DFT results

Q: What does DFT (r2SCAN) give for In₃(PO₄)₂ (I-43d, #220)?
A: The average In vibrational frequency ω_av is 130 cm^-1, the average P vibrational frequency ω_av is 634 cm^-1 and the average O vibrational frequency ω_av is 491 cm^-1.

Task: estimate the hybrid DFT (HSE06) result for ZnTa2O6 (Pbcn).
Answer: optical dielectric constant 4.66, n 2.16, birefringence 0.057, R (below E_g) 0.135 and electronic polarizability volume 13.4 Å³ per formula unit

Task: estimate the r2SCAN+rVV10 result for defect chalcopyrite cadmium indium telluride.
Answer: mean force-constant self-term for Cd 75 N/m, mean force-constant self-term for In 114 N/m and mean force-constant self-term for Te 98 N/m

Task: estimate the HSE06 + SOC result for Ba₂Bi₂O₅ (P4/mmm, #123).
Answer: ratio of a-axis electrical conductivity to relaxation time at room temperature without doping 13 ×10¹⁸ per Ω m s, ratio of a-axis electrical conductivity to relaxation time at 600 K without doping 17 ×10¹⁸ per Ω m s, ratio of a-axis electrical conductivity to relaxation time at 900 K without doping 21 ×10¹⁸ per Ω m s, ratio of c-axis electrical conductivity to relaxation time at room temperature without doping 9.0 ×10¹⁸ per Ω m s, ratio of c-axis electrical conductivity to relaxation time at 600 K without doping 12 ×10¹⁸ per Ω m s and ratio of c-axis electrical conductivity to relaxation time at 900 K without doping 15 ×10¹⁸ per Ω m s

Q: What does r2SCAN+rVV10 and HSE06 give for silver(II) nitrate (Ag(NO₃)₂) (P2₁/c, #14)?
A: The static dielectric constant ε_0 is 6.

Task: estimate the DFT (r2SCAN) result for Ruddlesden-Popper Ba2SnO4 (I4/mmm).
Answer: max. phonon frequency 710 cm^-1, highest zone-center longitudinal optical phonon frequency 664 cm^-1, ⟨ω_ph⟩ 264 cm^-1, Debye temperature from the first moment of the phonon density of states 507 K, widest gap in the phonon density of states 23 cm^-1 and zero-point energy 49.1 meV per atom

Task: estimate the DFT (r2SCAN) result for KAg2PS4 (I-42m).
Answer: cell volume per atom 23 A^3/atom
In the lab, it shows a volume of 22.56 Å³/atom (diffraction).

Task: estimate the r2SCAN+rVV10 result for lithium thiocyanate (LiSCN) (Pnma, #62).
Answer: average Li vibrational frequency ω_av 270 cm^-1, average C vibrational frequency ω_av 757 cm^-1, average N vibrational frequency ω_av 545 cm^-1 and average S vibrational frequency ω_av 243 cm^-1